r2SCAN gives Al7P4As3 (Cm) a length of lattice vector a of 17.14 Å, a b of 3.935 Å and a cell length c of 9.633 Å. r2SCAN+SOC gives the (100) surface of Rh2In2Sn (P4/mbm) (10.6 Å film) (remark: doubtful: it includes the strain energy of another functional's geometry) a γ_surf of 1.23 J/m^2. PBEsol predicts that a neutral Sb vacancy in Ge2BiSbSe5 (Cm) (36-atom cell, from the pure elements) has a ΔEf of 1.47 eV. BEEF-vdW predicts that the (100) surface of InPt2Ca2 (C2/c, #15) (19.3-Å-thick slab) (remark: doubtful: it includes the strain energy of another functional's geometry) has a γ_surf of 0.92 J/m^2. HSE06 gives the (010) surface of HgCu2SiSSe3 (Cm, #8) (8.0-Å-thick slab) a computed energy gap of 2.00 eV. PET-OMat-S (machine-learned potential) gives the (11-20) surface of α-strontium uranate (7.8-Å-thick slab) a γ_surf of 0.67 J/m^2. optB88-vdW predicts that the (100) surface of Rb4CsBr5 (I4/mmm, #139) (9.8-Å-thick slab) has an ionisation energy of 5.55 eV. r2SCAN+D3(BJ) gives TiSTe (R-3m, #166) a formation energy per atom of -1.22 eV per atom. PBEsol predicts that a gallium-on-boron substitution in zinc-blende boron nitride (substituted fraction x = 1/27) has a computed maximum bandgap in the neighbourhood of the Fermi energy of 4.107 eV and a computed E_LUMO − E_HOMO of 4.107 eV. As measured, undoped BN (zinc blende, F-43m) has a band gap of 6.1 eV (indirect). HSE06 predicts that a neutral Ga interstitial in Mg3Y3CuZnGa (P3) (27-atom cell) has an average DOS within approximately ±0.4 eV of the Fermi level of 0.455 states/eV per atom. PBEsol gives a neutral iron vacancy defect in Pd3Fe (I4/mmm, #139) (supercell of 32 atoms) an average DOS within approximately ±0.4 eV of the Fermi level of 1.000 states/eV per atom, a degree of spin polarisation around EF of -29.47 %, a M_tot per cell of 28.96 μB and a largest atomic spin magnetic moment of 3.285 μB. PET-OMat-S+D3(BJ) (machine-learned potential) predicts that AlGa3B4N8 (Pm, #6) has a formation energy per atom of -0.63 eV per atom. HSE06 gives Ru substituting for Ir in A15 V3Ir (Pm-3n) (1 in 8) an average DOS within approximately ±0.4 eV of the Fermi level of 0.388 states/eV per atom. HSE06 gives W2NbTaC3 (R3m, #160) an average DOS within approximately ±0.4 eV of the Fermi level of 0.372 states/eV per atom. vdW-DF2 gives stannite-type CZTSe a computed maximum bandgap in the neighbourhood of the Fermi energy of 0.405 eV and a computed E_LUMO − E_HOMO of 0.000 eV. Experiment gives Cu2ZnSnSe4 (tetragonal (kesterite or stannite), I-4) a band gap of 0.93 eV (300 K, spectroscopic ellipsometry). HSE06 gives the (100) surface of ramsdellite titanium dioxide (Pnma, #62) (18.8-Å-thick slab) a computed energy gap of 4.23 eV. In the lab, bulk TiO2 (phase not stated) shows a band gap of 3.1 eV (298 K). HSE06 gives ZnS (P3m1) a computed maximum bandgap in the neighbourhood of the Fermi energy of 3.311 eV and a computed E_LUMO − E_HOMO of 3.311 eV. As measured, ZnS (phase not stated) has a band gap of 3.7 eV (bulk). rVV10 gives a 2D sheet of TaZr2Se5Te (Cm, #8) (2-layer-thick film) (remark: doubtful) a work function of 5.08 eV. PET-OMat-S (machine-learned potential) gives a neutral interstitial carbon atom in Ag2AuCa4 (R-3m, #166) (28-atom simulation cell, with respect to the elemental phases) a ΔEf of 2.25 eV. AM05 predicts that a neutral Ge vacancy (site 2 of 2) in La8PtGe5 (I-4) (28-atom cell, from the pure elements) (remark: doubtful: it includes the strain energy of another functional's geometry) has a ΔEf of 2.34 eV. r2SCAN gives the (001) surface of lithium chloride (P4_2/mnm, #136) (11.8-Å-thick slab) an ionisation energy of 7.71 eV. PBEsol+D3(BJ) predicts that Sn2Zn2Cu4SeS7 (Cc, #9) (well-separated dopants) has a computed E_LUMO − E_HOMO of 0.055 eV. HSE06 gives the (010) surface of Zn5Rh2La (Immm, #71) (3.7-Å-thick slab) a computed energy gap of 0.00 eV. PBEsol gives a fluorine-on-carbon substitution in dititanium carbide (R-3m, #166) (substituted fraction x = 1/12) (remark: doubtful: it relaxed to a cell whose proportions differ from the given one's by over 8%) a ΔE_sub of -1.08 eV.